Calculated properties

monoclinic TiNbSe4 (space group C2/m) by r2SCAN+rVV10 -> mean atoms-in-molecules (AIM) charge on Ti 1.66 e, mean atoms-in-molecules (AIM) charge on Nb 1.66 e, mean atoms-in-molecules (AIM) charge on Se -0.83 e
tetragonal Sc5Mg2RhPt2 (space group P4/mbm) by r2SCAN meta-GGA -> V/N 20.7 Å³ per atom
HgMnSe2 (space group R-3m) by r2SCAN+rVV10 -> V/N 23.0 Å³ per atom
orthorhombic RbSb (space group P212121) by r2SCAN+rVV10 -> enthalpy of formation -0.57 eV/atom [measured: formation enthalpy -100 kJ/mol (298.15 K, National Bureau of Standards selected value)]